| Crystal | Symmetry | Case | Method | Remark | Result | measured |
|---|---|---|---|---|---|---|
| rhombohedral Ta3WSe8 | R-3m, rhombohedral | - | rMS-RPBEl | - | average DOS within approximately ±0.4 eV of the Fermi level 0.491 states/eV per atom | - |
| monoclinic BaHfSb2O8 | C2/m, monoclinic | -1.5% isotropic strain within the (001) plane | MACE-MPA-0+D3(BJ) (machine-learned potential) | - | average volume per atom 16.9 A^3/atom | - |
| trigonal InAl5SbAs5 | P3m1, trigonal | under an applied pressure of 2 GPa | PBE0 | - | strong-absorption edge at α = 10 × 10⁴ cm⁻¹ 3.725 eV; spectral reflectance at 589 nm 25.15 %; refractive index at 589 nm 3.012; k at 589 nm 0.002; refractive index at 193 nm 2.164; k at 193 nm 2.953 | - |
| rhombohedral ordered Si0.375Ge0.625 | R3m, rhombohedral | - | GW (G0W0 from r2SCAN) | - | calculated direct band gap 1.308 eV | - |
| cubic Ca8Co | Fm-3m, cubic | +1.5% [110] uniaxial strain | GAM | doubtful | average DOS within approximately ±0.2 eV of the Fermi level 0.934 states/eV per atom | - |
| tetragonal PdCu2Al3 | P4/mmm, tetragonal | - | r2SCAN-L | - | ΔHf -0.39 eV per atom | - |
| PtSn4-type IrSn4 | - | -1.2% isotropic strain within the (010) plane | DFT (r2SCAN) | - | average volume per atom 22.9 A^3/atom | unstrained IrSn4 (I41/acd): volume = 22.66 Å³/atom (diffraction) |
| trigonal SnW3S7Te | P3m1, trigonal | - | HSE06+D3(BJ) | - | calculated direct band gap 0.860 eV; direction-averaged hole mass mh (harmonic mean) 7.698 m₀ | - |
| tetragonal Sr2FeAsO6 | I4/m, tetragonal | nonmagnetic calculation | DFT (r2SCAN) | - | spectral reflectance at 589 nm 15.73 %; refractive index at 589 nm 2.106; k at 589 nm 0.591; refractive index at 193 nm 1.683; k at 193 nm 0.660 | - |
| SrCdSCl2 | P2/m | - | hybrid DFT (HSE06) | - | conduction-band effective mass 0.27 m₀ | - |
| tetragonal ordered In0.75Al0.25As0.5Sb0.5 | P-4m2, tetragonal | - | DFT (r2SCAN) | - | average volume per atom 30.0 A^3/atom | - |
| MnPd2PtNi4 | P4/mmm | - | hybrid DFT (HSE06) | - | average DOS within approximately ±0.2 eV of the Fermi level 0.276 states/eV per atom; spin polarization near the Fermi level -5.23 %; maximum local spin moment 4.140 μ_B | - |
| cubic LaAlSe3 | Pm-3m, cubic | - | DFT (LDA) | - | average DOS within approximately ±0.2 eV of the Fermi level 0.200 states/eV per atom | - |
| orthorhombic Ru6Ag6CuNi3 | Fmm2, orthorhombic | - | r2SCAN+rVV10 | - | ΔHf 0.43 eV per atom | - |
| tetragonal Fe5CoPd2Ni2 | P4/mmm, tetragonal | -2% isotropic strain within the (001) plane | HISS | - | total magnetic moment per atom 1.96 μB/atom | - |
| monoclinic Hf2Zr2RuRh3 | Pm, monoclinic | Amm2-ordered, unlike-pair fraction 40% | r2SCAN+SOC | - | average DOS within approximately ±0.4 eV of the Fermi level 0.428 states/eV per atom | - |
| trigonal Al5RhPt2 | P3m1, trigonal | - | DFT (r2SCAN) | - | average DOS within approximately ±0.2 eV of the Fermi level 0.404 states/eV per atom | - |
| tetragonal MnTaMoIr | P42/mmc, tetragonal | - | DFT-PBEsol | - | average DOS within approximately ±0.4 eV of the Fermi level 0.571 states/eV per atom; spin polarization near the Fermi level 45.98 %; maximum local spin moment 3.041 μ_B; orbital moment of the most magnetic element 0.078 μ_B; ΔE vs. F-43m order -38.50 meV per atom | - |
| Pb3ZrTiRuO9 | Amm2 | +2.4% biaxial strain in the (100) plane | WC | - | calculated electronic band gap 0.00 eV | - |
| monoclinic NbPt2S4Se2 | C2/m, monoclinic | under an applied pressure of 1.5 GPa | rev-vdW-DF2 | - | average volume per atom 19.5 A^3/atom | - |
| monoclinic CdSr4O5 | C2/m, monoclinic | - | DFT (r2SCAN) | - | conduction-band effective mass 0.40 m₀ | - |
| monoclinic In3TiSn2O6 | C2/m, monoclinic | - | DFT (r2SCAN) | - | a 13.32 Å; b lattice parameter 9.683 Å; length of lattice vector c 5.643 Å; density 6.689 g/cc; average distance from each atom to its closest neighbor 2.108 Å; conventional unit cell angle β 98.15 deg | - |
| orthorhombic Ni3AuCu2Sn2 | Amm2, orthorhombic | +1% [001] uniaxial strain | SevenNet-l3i5 (machine-learned potential) | - | average volume per atom 14.6 A^3/atom | - |
| monoclinic SrLaGa8 | C2/m, monoclinic | - | MACE-MPA-0 (machine-learned potential) | - | isotropic shear modulus μ (Hill approximation) 22.21 GPa; isotropic Young's modulus in the Voigt–Reuss–Hill (VRH) scheme 57.69 GPa; VRH Poisson's ratio 0.299; longitudinal sound velocity vl (polycrystalline) 3.557 km/s; speed of sound (shear waves, polycrystal) 1.905 km/s; Debye temperature derived from elastic moduli 228.6 K | - |